Calculated properties

LDA gives RuCu3 [I4/mmm] a volume of 12 Å³ per atom. LDA gives monoclinic LiPS [#11] a volume of 18 Å³ per atom. r²SCAN predicts that Sr2HfSe4 [Pbam] has a volume of 28 Å³ per atom. Experiment gives BaAg2As2 (I4/mmm) a volume of 23.02 Å³/atom (295 K, diffraction). WC gives tetragonal BaAg2As2 [#139] a volume of 23 Å³ per atom. PET-OMAD-S (machine-learned potential) gives tetragonal CaZnGa2Al [#119] (+3% (001) biaxial strain) a volume of 20 Å³ per atom. r²SCAN gives Cs2SnCl4Br2 [I4/mmm] a volume of 34 Å³ per atom. PBEsol gives LuMgNO [P4/mmm] a volume of 12 Å³ per atom. TPSS gives YNiAs [P63/mmc] a volume of 18 Å³ per atom. r2SCAN50 gives monoclinic PbZn3TeSe3 [#6] a volume of 27 Å³ per atom. r²SCAN gives tetragonal YHfIr2Al [#119] a volume of 20 Å³ per atom. r²SCAN predicts that orthorhombic La2Br4ICl [#38] has a volume of 34 Å³ per atom. When unstrained CaNb2O6 (Pbcn) is measured, the volume is 12.41 Å³/atom (diffraction). vdW-DF predicts that monoclinic CaNb2O6 [#12] (-0.5% (001) biaxial strain) has a volume of 14 Å³ per atom. BEEF-vdW gives rhombohedral LaBiRuAlO6 [#146] (external pressure of 6 GPa) a volume of 12 Å³ per atom. Experiment gives unstrained BaTiO3 (R3m) a volume of 12.84 Å³/atom (diffraction). r²SCAN predicts that rhombohedral BaTiO3 [#160] (+1.6% (0001) biaxial strain) has a volume of 13 Å³ per atom. r2SCAN+D3(BJ) gives cubic BaSrMgMoO6 [#216] a volume of 13 Å³ per atom. LDA gives tetragonal MgInBr2Cl [#123] (+1% [110] uniaxial strain) a volume of 26 Å³ per atom. HSE06 predicts that tetragonal Ba2Sb [#139] has a volume of 44 Å³ per atom. PBEsol gives tetragonal BaCa3H4N4 [#107] a volume of 13 Å³ per atom. HISS gives TaW3 [P4/mmm] a volume of 16 Å³ per atom. r²SCAN gives orthorhombic ZrWSi [#69] a volume of 16 Å³ per atom. Measurements on ZnSe (F-43m) find a volume of 22.55 Å³/atom (diffraction). WC gives hexagonal ZnSe [#194] a volume of 18 Å³ per atom. In experiments on unstrained KZrF5 (P-1), the volume is 13.64 Å³/atom (293 K, diffraction). PBEsol gives KZrF5 [Immm] (-1.5% biaxial strain in the (001) plane) a volume of 20 Å³ per atom. r²SCAN gives trigonal SnGeSi4 [#156] (external pressure of 1 GPa) a volume of 22 Å³ per atom. rVV10 gives trigonal VPt2S5Se [#156] a volume of 20 Å³ per atom.